DFT results

When SrFeNO2 [P4/mmm] (+1% equibiaxial strain in (001)) is calculated with GGA-PBE, the out-of-plane strain ε⊥ for the (001) orientation is -0.486 %.
When lithium niobium bismuth oxide (Li2NbBiO6) [R3] is calculated with LDA, the calculated minimum direct band gap is 1.682 eV.
We ran CHGNet 0.3.0 (machine-learned potential) on a sheet of W2MoS5Se (-1% uniaxial strain along a shortest lattice vector) and found that its strain energy is 0.648 meV per atom and its in-plane uniaxial stress (+ tensile, − compressive) is -0.710 N/m.
We ran MACE-MPA-0 (machine-learned potential) on Ge5SnSiC5 [Pm] (ε_[010] = -0.5%, uniaxial) and found that its strain energy is 0.131 meV per atom and its longitudinal stress in uniaxial tension (+) or compression (−) is -0.610 GPa.
We ran r2SCAN+D3(BJ) on Ag2ZnSiSe4 [C2] (C2 order) (remark: doubtful: it includes the strain energy of another functional's geometry) and found that its ΔE vs. I-4 order is 96.92 meV per atom.
When a 2D form of GeSnSe4 (in-plane εxx = εyy = +1.6%) is calculated with LDA, the EA is 5.95 eV.
When tin silicide (SnSi2) [Imm2] is calculated with r²SCAN, the calculated minimum direct band gap is 0.867 eV.
We ran r2SCAN+D3(BJ) on tin magnesium oxide (Sn5MgO6) [P4mm] (at 4 GPa) and found that its volume change is -9.474 %.
When zirconium tantalum niobium nitride (Zr2TaNbN4) [Pmm2] is calculated with GGA-PBEsol, the cell volume per atom is 11.0 Å³/atom.
When TiIrCo2 [P4/mmm] (+1% biaxial strain in the (110) plane) is calculated with r²SCAN, the out-of-plane strain ε⊥ for the (110) orientation is -0.595 %.
We ran rSCAN on zinc hafnium lead oxide (Zn2HfPbO6) [R3] (remark: doubtful) and found that its direction-averaged hole mass mh (harmonic mean) is 3.200 m_0.
When Na2HCl [R-3m] is calculated with revTPSS, the E_f is -1.03 eV per atom.
We ran bond-order (force field) on Cd2SeTe [P-4m2] (-2.4% equibiaxial strain in (001)) and found that its lowest zone-centre optic mode frequency (negative when imaginary) is 78.16 cm⁻¹.
We ran optB88-vdW on IrO2 [Pa-3] and found that its isotropic aggregate VS is 3.368 km s⁻¹ and its ΘD (elastic) is 521.4 K.
When a 2D form of tin monosulfide (+0.8% uniaxial strain along the shortest lattice vector) is calculated with HSE, the calculated E_gap is 1.88 eV.
We ran r²SCAN on a sheet of MgSiS3 (remark: doubtful: it includes the strain energy of another functional's geometry) and found that its E_f is -0.66 eV per atom.
We ran r2SCAN0 on Sr2ZrTiO6 [Fm-3m] and found that its calculated minimum direct band gap is 5.124 eV.
We ran SCAN on 3C-silicon carbide and found that its cell volume per atom is 10.4 Å³/atom. In the lab, it shows a volume of 10.35 Å³/atom (diffraction).
When Hf6GaPb [Pm-3] is calculated with MACE-MPA-0 (machine-learned potential), the aggregate compressional wave velocity VP is 3.346 km s⁻¹, the isotropic aggregate VS is 1.875 km s⁻¹ and the ΘD (elastic) is 224.1 K.
We ran GGA-PBE on vanadium dioxide [P4_2nm] (remark: not the ground state) and found that its DOS near EF (about ±0.4 eV) is 0.623 states/eV per atom and its maximum local spin moment is 0.814 μ_B.
When Mg2TiSiO6 [R-3] (R-3 order with 100% unlike pairs) is calculated with rigid-ion Morse (force field), the shear modulus (VRH average) is 78.16 GPa, the isotropic Young's modulus in the Voigt–Reuss–Hill (VRH) scheme is 204.9 GPa, the maximum phonon frequency at Γ (simulation cell) is 861.8 cm⁻¹, the ΔE vs. R3 order is 2.638 meV per atom, the Hill-averaged Poisson ratio is 0.311 and the aggregate compressional wave velocity VP is 8.780 km s⁻¹.
We ran GGA-PBEsol on the Ni-Au-Cu-Sn compound Ni6AuCu2Sn3 [P-3m1] and found that its DOS near EF (about ±0.4 eV) is 0.537 states/eV per atom.
When scandium vanadium germanide (ScVGe4) [F222] (+0.5% equibiaxial strain in (010)) is calculated with GGA-PBE, the first-shell V bond distance (max.) is 2.947 angstrom and the out-of-plane strain ε⊥ for the (010) orientation is -0.165 %.
When a sheet of CrOCl is calculated with LDA, the ionization potential is 5.46 eV.